DFT results

Formula; Space group; System; Method; Remark; Result; lab value
zinc blende ZnTe; -; -1% biaxial strain in the (110) plane; PBEsol+D3(BJ); -; calculated Eg^dir 1.454 eV; unstrained ZnTe (cubic, F-43m): band gap = 2.26 eV (300 K)
CdSiO3; Pmn21; -; PBE; -; ΔEf -1.86 eV per atom; CdSiO3 (phase not stated): formation enthalpy = -284.5 kcal/mol (298 K)
tetragonal In2GaSbAs4; No. 82; -; PET-OMAD-S (machine-learned potential); -; lowest zone-center optical phonon frequency (negative if imaginary) 33.22 cm⁻¹; -
8H-SiC; No. 186; +1.6% biaxial strain in the (10-10) plane, other dimensions held; PBEsol; -; electron effective mass 0.38 m₀; unstrained SiC (α, wurtzite, P63mc): electron mass = 0.6 m_e
monoclinic Pt2NiCu3; No. 8; -2% biaxial strain in the (001) plane; PBEsol; -; "lattice parameter along the a axis 13.00 Å; lattice parameter b 2.613 Å; c 4.490 Å; ρ 14.49 g/cm^3; mean nearest-neighbour distance 2.494 Å; minimum first-shell distance around Ni 2.465 Å"; -
Sr2VFeO5; Fmm2; -; r2SCAN; -; total magnetic moment per atom 0.00 Bohr magnetons per atom; -
HgSnSTe; P4/mmm; -; PBEsol; -; lowest zone-center optical phonon frequency (negative if imaginary) -95.71 cm⁻¹; -
tetragonal La2Sb; No. 139; -; AM05; -; density of electronic states g(E) within roughly 0.2 eV on either side of the Fermi level 1.282 states/eV per atom; -
1T-TiSe2; No. 164; -; PBE+D3(BJ); -; "lattice parameter along the a axis 3.481 Å; c 5.857 Å; ρ 5.559 g/cm^3; mean nearest-neighbour distance 2.541 Å"; a = 3.54, c = 6.007 Å (hexagonal), density = 5.26 g/cm³ (hexagonal)
trigonal Mo2Nb2CN3; No. 156; on the lattice of Mo2Ru2CN3; PW91; -; density of electronic states g(E) within roughly 0.2 eV on either side of the Fermi level 0.334 states/eV per atom; -
tetragonal MnFeSb; No. 129; -; revTPSS; -; total magnetic moment per atom 0.00 Bohr magnetons per atom; -
Al2TeSe; P3m1; -; PBE0@PBE; -; calculated VBM–CBM gap 2.31 eV; -
orthorhombic Ta2VC3; No. 71; +2.4% biaxial strain in the (100) plane; rVV10; -; calculated VBM–CBM gap 0.00 eV; -
rhombohedral ordered GaTe0.5Se0.5; No. 166; -2% biaxial strain in the (11-20) plane; PBE; doubtful: the k-mesh, or the interpolation on it, may be too coarse; density of electronic states g(E) within roughly 0.2 eV on either side of the Fermi level 0.383 states/eV per atom; -
fcc Fe; No. 225; -; PBE+rVV10L; -; cell volume per atom 10.4 Å³ per atom; volume = 11.58 Å³/atom (diffraction)
orthorhombic MgGaAlO4; No. 74; -; HSE06@PBE; -; calculated VBM–CBM gap 5.69 eV; -
rhombohedral KNiP3O9; No. 146; -1.5% biaxial strain in the (11-20) plane; PBE; -; "highest spin magnetic moment among all atomic sites 1.650 μ_B; strain energy 2.278 meV per atom; average in-plane stress (σxx + σyy)/2 (tensile > 0) -1.292 GPa"; -
W3MoS7Te; -; sheet, -1.2% biaxial strain in its plane; revTPSS; doubtful; EA 3.54 eV; -
orthorhombic BaSr2Ti3O9; No. 65; +2% biaxial strain in the (001) plane; PBEsol; -; "strain energy 10.17 meV per atom; average in-plane stress (σxx + σyy)/2 (tensile > 0) 6.802 GPa"; -
rhombohedral HfC; No. 160; -; PBEsol; doubtful; hole effective mass mh* harmonically averaged over directions 0.951 m₀; -
tetragonal K2CuBiF6; No. 123; -; PET-MAD-S 1.6 (machine-learned potential); without LO-TO splitting; highest Γ-point phonon frequency 367 cm⁻¹; -
monoclinic TiMoNb3Ru5; No. 6; +3% uniaxial strain along [100]; PBEsol; -; density of electronic states g(E) within roughly 0.2 eV on either side of the Fermi level 0.758 states/eV per atom; -
Zr3MoN4; P-6m2; -; PBE; -; cell volume per atom 11.6 Å³ per atom; -
trigonal ZrTaSnSe6; No. 156; +0.5% uniaxial strain along [11-20]; rev-vdW-DF2; -; "density of electronic states g(E) within roughly 0.2 eV on either side of the Fermi level 0.309 states/eV per atom; strain energy 0.185 meV per atom; σ (uniaxial, tension positive) 0.507 GPa"; -
monoclinic Sc3YB2N6; No. 8; -; PBEsol; -; "ρ 3.154 g/cm^3; mean nearest-neighbour distance 1.686 Å; lattice parameter along the a axis 12.18 Å; lattice parameter b 3.635 Å; c 8.031 Å; conventional-cell β 102.6 °"; -
monoclinic ordered Si2.5Ge0.5N4; No. 9; +2.25% shear strain between [001] and [010]; PBEsol; -; "strain energy 1.994 meV per atom; tangential stress 2.597 GPa"; -
monoclinic Re2WMoTe8; No. 6; -; optB88-vdW; -; cell volume per atom 27.2 Å³ per atom; -
trigonal Sc2Ge2Te5; No. 164; -2.4% biaxial strain in the (0001) plane; rev-vdW-DF2; -; ε⊥ (normal to the (0001) plane) 1.683 %; -
cobalt pentlandite (Co9S8); -; +1% biaxial strain in the (001) plane; WC; -; density of electronic states g(E) within roughly 0.4 eV on either side of the Fermi level 0.432 states/eV per atom; -
orthorhombic Sc2PCl; No. 69; -; rSCAN; doubtful: it includes the strain energy of another functional's geometry; ΔEf -1.33 eV per atom; -
HfTiO4; Pc; on the lattice of HfZrO4; PBEsol; -; calculated VBM–CBM gap 2.75 eV; HfTiO4 (orthorhombic, Pbcn): optical gap = 3.42 eV (film, as deposited, indirect allowed transition, XPS Hf:Ti 0.48:0.52, optical absorption)
Hf2Pt2Se3S5; -; sheet, +0.75% biaxial strain in its plane; PBEsol; -; "hole effective mass mh* harmonically averaged over directions 0.875 m₀; strain energy 0.911 meV per atom; average in-plane stress (tensile positive) 0.594 N/m"; -